Simulation summary

- PbBiO2Cl [Cmcm]: RPBE calculated bandgap 2.3 eV [measured: optical gap 2.45 eV (at an unstated temperature, by diffuse reflectance, on a powder)]
- beta-GeS<sub>2</sub> [P2<sub>1</sub>/c, #14], structure relaxed with r2SCAN+rVV10: LC-ωPBE calculated bandgap 8.6 eV [measured: GeS2 (phase not stated): band gap 3.4 eV]
- CdMoTeO<sub>6</sub> [P-42<sub>1</sub>m, #113]: rVV10 calculated bandgap 2.9 eV [measured: band gap 3.59 eV (tetragonal)]
- CsSbSe<sub>2</sub> [P2<sub>1</sub>/c, #14], structure relaxed with r2SCAN+rVV10: CAM-B3LYP calculated bandgap 4.4 eV
- mercury chromium sulfide HgCr<sub>2</sub>S<sub>4</sub> [Fd-3m, #227]: HSEsol calculated bandgap 0.9 eV [measured: optical gap 1.4 eV (spinel, 298 K)]
- wurtzite-derived BeSiN<sub>2</sub>: r²SCAN+rVV10 calculated bandgap 5.8 eV
- KYbSiS<sub>4</sub> [P2<sub>1</sub>, #4], at the r2SCAN geometry: CAM-B3LYP calculated bandgap 4.9 eV [measured: KYbSiS4 (monoclinic): band gap 2.34 eV (single crystal)]
- monoclinic LiBO<sub>2</sub>: MS2 calculated bandgap 5.9 eV [measured: optical gap 7.56 eV (vacuum-UV transmission cutoff)]
- yellow-phase CsSnI3 [Pnma]: r²SCAN, corrected for spin-orbit coupling calculated bandgap 2.2 eV
- CsCl-type CsBr [Pm-3m, #221], structure relaxed with r2SCAN+rVV10: QSGW calculated bandgap 8.3 eV [measured: band gap 7.3 eV]
- FeCr2O4 [Fd-3m]: revPBE calculated bandgap 0.0 eV [measured: FeCr2O4 (Fddd): band gap 2.5 eV (single crystal, 10 K, optical conductivity onset from reflectivity)]
- NaCl-type SrTe: HSE06, corrected for spin-orbit coupling calculated bandgap 2.2 eV [measured: smallest direct gap 3.6 eV (optical spectroscopy)]
- Ba5In4Te4S7 [Imm2], on the r2SCAN+rVV10 structure: mTASK calculated bandgap 2.6 eV [measured: band gap 2.13 eV (optical absorption edge)]
- Na<sub>6</sub>Si<sub>3</sub>OS<sub>8</sub> [P2<sub>1</sub>/c, #14]: r²SCANh calculated bandgap 4.7 eV [measured: Na6Si3OS8 (monoclinic): band gap 3.57 eV]
- α-AgGaO<sub>2</sub>: revTPSS calculated bandgap 0.6 eV [measured: optical gap 2.38 eV (optical onset)]
- Ru-In compound RuIn<sub>3</sub> [P4<sub>2</sub>/mnm, #136], at the r2SCAN geometry: DD-r²SCANH with spin-orbit coupling calculated bandgap 0.6 eV
- CdSiP<sub>2</sub> chalcopyrite, at the r2SCAN geometry: r²SCAN0 calculated bandgap 2.8 eV [measured: band gap 2.2 eV]
- lead bismuth sulfide PbBi<sub>2</sub>S<sub>4</sub> [Pnma, #62]: r²SCAN+rVV10, corrected for spin-orbit coupling calculated bandgap 0.8 eV
- brownmillerite-type Ca<sub>2</sub>Fe<sub>2</sub>O<sub>5</sub>: r²SCAN0 calculated bandgap 4.7 eV
- CsNbB<sub>2</sub>O<sub>6</sub> [Pmn2<sub>1</sub>, #31]: r²SCAN0 calculated bandgap 6.1 eV
- sodium indium telluride NaInTe<sub>2</sub> [I4/mcm, #140], structure relaxed with r2SCAN+rVV10: r²SCAN0 calculated bandgap 2.2 eV
- half-Heusler HfCoSb: HSE06 hybrid DFT calculated bandgap 1.5 eV
- demicheleite-(I) (BiSI) [Pnma]: HSE06+D3 calculated bandgap 2.4 eV [measured: band gap 1.59 eV]
- Pb<sub>4</sub>V<sub>2</sub>O<sub>4</sub>(Se<sub>2</sub>O<sub>5</sub>)(SeO<sub>3</sub>)<sub>4</sub> [Fdd2, #43]: RPBE (remark: it relaxed far from the starting structure) calculated bandgap 2.4 eV
- alpha-SnS [Pnma]: DFT (PBEsol) calculated bandgap 0.6 eV [measured: band gap 1.08 eV (orthorhombic)]
- niobium iodide NbI<sub>5</sub> [P-1, #2]: HSE06+D3 calculated bandgap 1.2 eV [measured: NbI5 (phase not stated): band gap 1.0 eV]
- chiolite (Na<sub>5</sub>Al<sub>3</sub>F<sub>14</sub>): LAK calculated bandgap 7.7 eV
- LiFePO4 [Pnma]: r²SCAN0 calculated bandgap 5.4 eV
- NaGe3P3 [Pmc21]: revTPSS calculated bandgap 1.2 eV [measured: optical gap 2.06 eV (at an unstated temperature, by diffuse reflectance)]
- gallium nitride GaN, at the r2SCAN geometry: PBE0 calculated bandgap 3.9 eV [measured: band gap 3.4 eV (wurtzite, optical)]
- cubic KTaO<sub>3</sub>, at the r2SCAN geometry: HISS calculated bandgap 4.3 eV [measured: band gap 3.5 eV (n-type)]
- paraelectric SbSI: PBE0 calculated bandgap 3.0 eV [measured: band gap 1.9 eV (powder, room-temperature diffuse reflectance)]